Task: estimate the r²SCAN result for rock-salt AgBr (Fm-3m).
Answer: mean atomic volume 24.2 A^3/atom
In experiments on AgBr (Fm-3m), the volume is 24.07 Å³/atom (diffraction).

Q: What does HSE give for a substitutional lead impurity at the aluminum site (PbAl) (site 2 of 2) in defect chalcopyrite CdAl₂Te₄ (I4̄, No. 82) (1/10 substitution) (remark: doubtful)?
A: The cell spin magnetic moment is 1 Bohr magnetons.